Simulation summary

zinc-blende GaN (F-43m) by r2SCAN+rVV10 -> modulus of rigidity (G) 112 GPa, E 284 GPa; vs lab value: GaN (F-43m): Young's modulus = 293 GPa (film, Berkovich nanoindentation); GaN (P63mc): shear modulus = 118 GPa
Al8Ge (I4/mmm) by DFT-r2SCAN -> modulus of rigidity (G) 31 GPa, E 84 GPa
CaFe2O4-type La2BaO4 by DFT-r2SCAN -> modulus of rigidity (G) 42 GPa, E 109 GPa
La4SI5 (C2/m, no. 12) by r2SCAN+rVV10 -> modulus of rigidity (G) 16 GPa, E 41 GPa
Ir3YB2 (P6/mmm, no. 191) by DFT (LDA) -> modulus of rigidity (G) 139 GPa, E 357 GPa
Ruddlesden–Popper Mn2Ca3O7 (Cmc21, no. 36) by r2SCAN+U+rVV10 -> modulus of rigidity (G) 88 GPa, E 225 GPa
caesium telluride (Pnma, no. 62) by r2SCAN+rVV10 -> modulus of rigidity (G) 5 GPa, E 12 GPa
Zr4HfO (C2/c, no. 15) by r2SCAN+rVV10 -> modulus of rigidity (G) 62 GPa, E 159 GPa
barium tellurite (P21/m, no. 11) by DFT-r2SCAN -> modulus of rigidity (G) 23 GPa, E 60 GPa
Cu63Re (Fm-3m, no. 225) by DFT-r2SCAN -> modulus of rigidity (G) 57 GPa, E 154 GPa
N2SeS2O2 (C2/c) by r2SCAN+rVV10 -> modulus of rigidity (G) 6 GPa, E 16 GPa
RuNbP (Pnma, no. 62) by DFT-r2SCAN -> modulus of rigidity (G) 125 GPa, E 324 GPa
Ca2Ga2Se2S3 (P-3m1) by r2SCAN+rVV10 -> modulus of rigidity (G) 21 GPa, E 54 GPa
AgCd15Be8O24 (P1) by DFT-r2SCAN -> modulus of rigidity (G) 42 GPa, E 114 GPa
CuPt2Ti (Pmmn, no. 59) by DFT-r2SCAN -> modulus of rigidity (G) 81 GPa, E 217 GPa
Cr4Al3Mg4LuS16 (P2/m, no. 10) by DFT-r2SCAN -> modulus of rigidity (G) 35 GPa, E 93 GPa